DFT results

## α-WP2, (100)-oriented surface, 7.4 Å thick film
DFT (PBEsol) results
electron work function: 4.74 eV

## MgZnO2 in Cmmm, (010) surface, 15.4 Å film
DFT-LDA results
electron work function: 5.25 eV

## AuCuSnBi in P3m1, (11-20) surface, 8.9 Å film
DFT (r2SCAN) results
electron work function: 4.46 eV

## RuNiSi in P-62m, (10-10)-oriented surface, 17.3 Å thick film
DFT (PBEsol) results
electron work function: 5.05 eV

## CrCTe in Pmn2_1, (100)-oriented surface, 5.1 Å thick film
DFT (PBE) results
electron work function: 4.49 eV

## ordered W0.5Mo0.5Ge2 in Cmme, (110)-oriented surface, 6.1 Å thick film
DFT (PBE) results
electron work function: 4.64 eV

## CsCl-type MgAu, (110)-oriented surface, 11.5 Å thick film
DFT-LDA results
electron work function: 4.37 eV

## CoO, (001) film, about 12 Å thick, with Mn for the outermost Co
DFT (PBEsol) results
electron work function: 3.61 eV

## TaGa3, (100) thin film, ~10 Å thick, outermost Ga replaced by Cd
DFT (PBEsol) results
electron work function: 4.46 eV

## γ-MoC in P-6m2, (11-20)-oriented surface, 4.4 Å thick film
DFT (PBEsol) results
electron work function: 4.30 eV
experimental value: MoC (phase not stated): work function = 3.8 eV

## Ru2PAs in Pmc21, (010) surface, 13.0 Å film
DFT (PBEsol) results
electron work function: 4.05 eV

## WTe2, neutral W on the Te site in a sheet, simulation box of 36 atoms
DFT (r2SCAN) results
electron work function: 3.99 eV

## ordered Hf0.5Ti0.5N in C2/m, (010)-oriented surface, 4.6 Å thick film
DFT (PBEsol) results
electron work function: 3.42 eV

## ScGa3C3 in P-6m2, (11-20)-oriented surface, 5.1 Å thick film
DFT (r2SCAN) results
electron work function: 3.88 eV

## PbSn in Pmma, (100)-oriented surface, 11.8 Å thick film
PBE+SOC results
electron work function: 4.10 eV

## B2 NiAl in Pm-3m, (110)-oriented surface, 12.3 Å thick film
revPBE results
electron work function: 4.67 eV
experimental value: work function = 4.81 eV (CsCl structure (B2), (110) face, photoemission low-energy cutoff)

## Zn, (0001) thin film, ≈7-Å-thick layer
DFT (PBE) results
electron work function: 4.24 eV

## TiSi, (001) thin film, ≈10-Å-thick layer
DFT (PBEsol) results
electron work function: 4.14 eV

## ordered In0.5Ga0.5 in Pm-3m, (110)-oriented surface, 10.0 Å thick film
DFT (PBEsol) results
electron work function: 3.92 eV

## ScPt3, (111) thin film, ~9 Å thick, outermost Sc replaced by Al
DFT (PBE) results
electron work function: 5.05 eV

## ordered W0.5Mo0.5Si2 in Cmme, (110)-oriented surface, 7.8 Å thick film
DFT (PBEsol) results
electron work function: 4.87 eV

## fcc Pd, (001)-oriented surface, 5.9 Å thick film
DFT (PBE) results
electron work function: 5.11 eV
experimental value: Pd (Fm-3m): work function = 5.12 eV (given as minus the chemical potential of the bulk metal)

## Co2CSe in Pmn2_1, (100)-oriented surface, 7.0 Å thick film
PW91 results
electron work function: 5.22 eV

## LaIr2As2 in P4/nmm, (110)-oriented surface, 6.5 Å thick film
DFT (PBE) results
electron work function: 3.87 eV

## TiNb2CN2 in P-3m1, (10-10) surface, 8.1 Å film
DFT-LDA results
electron work function: 3.94 eV

## HfCoNiSi2 in I-4m2, (100)-oriented surface, 5.6 Å thick film
DFT (PBE) results
electron work function: 4.57 eV

## IrAl3 in R-3m, (11-20)-oriented surface, 4.3 Å thick film
DFT (PBEsol) results
electron work function: 4.50 eV

## Zr2S2SeTe in Pm, 2D form, 2L
PBE+D3(BJ) results
remark: doubtful
electron work function: 4.92 eV

## Ba2YNbO6, (110) thin film, ~9 Å thick, outermost O replaced by Te
DFT (r2SCAN) results
electron work function: 4.18 eV

## Fe4Co in I4/mmm, (001)-oriented surface, 21.4 Å thick film
AM05 results
electron work function: 3.45 eV

## TiSSe in P63mc, sheet, 5 layers
PBE+D3(BJ) results
remark: doubtful
electron work function: 5.38 eV

## C11b NbSi2, (001)-oriented surface, 12.2 Å thick film
DFT (PBEsol) results
electron work function: 4.37 eV
experimental value: NbSi2 (P6222): work function = 4.2 eV